HSE06@PBE predicts that Li2TaNbO6 in R-3 (+3% equibiaxial strain in (0001)) has a theoretical electronic band gap of 4.60 eV. PBE gives a sheet of BN an electron affinity of 1.15 eV. PBEsol predicts that TaWN2 in Pmm2 (keeping the VWN2 lattice) has an electronic DOS in a window of about ±0.2 eV centered on the Fermi energy of 0.336 states/eV per atom. PBE+D3(BJ) predicts that MoVS2Se2 in P-6m2 has a cell volume per atom of 18.2 Å3/atom. PBEsol predicts that bismuth tungstate (Bi2WO6) in Aea2 ([001] axis strained uniaxially by -1.6%) has a cell volume per atom of 13.6 Å3/atom. In experiments on unstrained Bi2WO6 (Pca21), the volume is 13.55 Å³/atom (diffraction). PBEsol gives Ca2TiMnBi4 in P-4m2 (remark: doubtful) a formation energy of -0.36 eV per atom. PET-OMat-S+D3(BJ) (machine-learned potential) gives CdI2-type magnesium bromide a cell volume per atom of 26.3 Å3/atom. HSE06 gives beta-germanium nitride in P63/m a theoretical direct band gap of 3.637 eV. PBEsol predicts that HfTi5N6 in C2/m has a cell volume per atom of 9.7 Å3/atom. PBE gives ordered W0.5Mo0.5N in Pmm2 a lowest zone-center optical phonon frequency (negative if imaginary) of 95.47 cm-1. PBE+D3(BJ) gives In3Ga5Te3Se5 in P3m1 (+1.6% biaxial strain in the (11-20) plane, other dimensions held) an E_strain of 2.398 meV atom⁻¹ and a mean biaxial stress (tension positive) of 0.910 GPa. PET-OMat-S+D3(BJ) (machine-learned potential) predicts that CsRbGe2I6 in P4/mmm has a formation energy of -1.09 eV per atom. PBE gives Mn2GaAlSn2 in P4mm (spins alternating (100) planes) a cell volume per atom of 18.4 Å3/atom. PBEsol predicts that monoclinic HfO2 in P21/c (-3% uniaxial strain along [001], other dimensions held) (remark: doubtful) has a harmonic average of the effective mass of holes over crystal directions of 1.803 m0 and an E_strain of 8.412 meV atom⁻¹. PBEsol gives HgIn in R-3m an electronic DOS in a window of about ±0.2 eV centered on the Fermi energy of 0.396 states/eV per atom, an average band velocity magnitude at E_F of 12.84 10⁵ m/s, an orientationally averaged unscreened plasma frequency of 9.316 eV, an intraband plasma frequency ω_p (E ∥ ab) of 9.255 eV, a c-axis Drude plasma frequency of 9.438 eV and a direction-averaged ρλ of 8.284 10⁻¹⁶ Ω m². PBEsol gives α-cristobalite SiO2 in P41212 (remark: doubtful: it includes the strain energy of another functional's geometry) a formation energy of -2.88 eV per atom. As measured, it has a formation enthalpy of -907.8 kJ/mol (alpha cristobalite, 298 K). SevenNet-0 (machine-learned potential) predicts that YGaN2 in P-4m2 (remark: without LO-TO splitting) has an ω_max(Γ) of 510 cm-1. PBEsol predicts that ThVB4 in Cmmm has a cell volume per atom of 10.7 Å3/atom. r2SCAN predicts that CoCuGeSi in Pm ([010] axis strained uniaxially by +1.6%) has an electronic DOS in a window of about ±0.2 eV centered on the Fermi energy of 0.323 states/eV per atom. HSE06@PBE gives InAlN2 in I-42d a theoretical electronic band gap of 2.36 eV. Experiment gives Al0.5In0.5N (alloy, wurtzite, P63mc) an optical gap of 2.56 eV (film, sputtered on sapphire, degenerate n-type 10^20-10^21 cm-3, Burstein-Moss shifted). WC gives Rb4Au7Sn2 in R-3m (+1.5% biaxial strain in the (11-20) plane) an electronic DOS in a window of about ±0.4 eV centered on the Fermi energy of 0.227 states/eV per atom, an E_strain of 1.535 meV atom⁻¹ and a mean biaxial stress (tension positive) of 0.589 GPa. HSE06 predicts that Pb2SnTiO6 in P4mm (initial symmetry P4mm) has a theoretical electronic band gap of 3.49 eV. PBE predicts that L10 CoPt in P4/mmm (ferromagnetic (110) planes stacked antiferromagnetically) (remark: doubtful: it includes the strain energy of another functional's geometry) has a relative energy (reference: run with ferromagnetic initial moments) of 352.4 meV per Co atom. r2SCAN predicts that VWN2 in Pmm2 ([001] axis strained uniaxially by -1.6%) has a first-shell V bond distance (max.) of 2.116 Å and a mean transverse strain ε_trans of 0.317 %. PBE predicts that alpha-lithium aluminate in R-3m has a lowest zone-center optical phonon frequency (negative if imaginary) of 229.8 cm-1. r2SCAN gives ordered W0.5Mo0.5O3 in Cmm2 ([001] axis strained uniaxially by +1.5%) a first-shell Mo bond distance (max.) of 1.795 Å and a mean transverse strain ε_trans of -0.474 %. LDA predicts that manganese bismuth (MnBi) in P63/mmc (-1.5% equibiaxial strain in (11-20)) has a net magnetization of 1.47 μ_B/atom. In the lab, MnBi (P63/mmc) shows a net moment of 2.05 μB/atom (at 5 K, by magnetometry, on a single crystal). GW (G0W0 from PBE) gives MoSSe in P-6m2 a theoretical electronic band gap of 1.12 eV. Experimentally, MoSSe (P3m1) has a band gap of 1.96 eV (film, 1 layer, 13 K, scanning tunnelling spectroscopy). SevenNet-l3i5+D3(BJ) (machine-learned potential) predicts that P2O3 in Fd-3m has a G_VRH of 4.21 GPa, an E_VRH of 10.64 GPa, a stiffness matrix element C11 of 11.12 GPa, a stiffness matrix element C12 of 5.75 GPa, a stiffness matrix element C44 of 5.68 GPa and a Voigt-Reuss-Hill Poisson ratio ν_VRH of 0.265. GFN1-xTB (tight binding) gives ReWMo2S8 in P-6m2 (remark: doubtful: it relaxed to a cell whose proportions differ from the given one's by over 8%) a lowest zone-center optical phonon frequency (negative if imaginary) of 11.79 cm-1. PBE gives tantalum disilicide (TaSi2) in Fm-3m an electronic DOS in a window of about ±0.2 eV centered on the Fermi energy of 0.756 states/eV per atom and an energy per atom referenced to the MoSi2-type structure of 833.5 meV atom⁻¹. PET-OMat-S (machine-learned potential) predicts that Pt2Ni2GeSi3 in Pm (+2% biaxial strain in the (010) plane) has a cell volume per atom of 14.3 Å3/atom.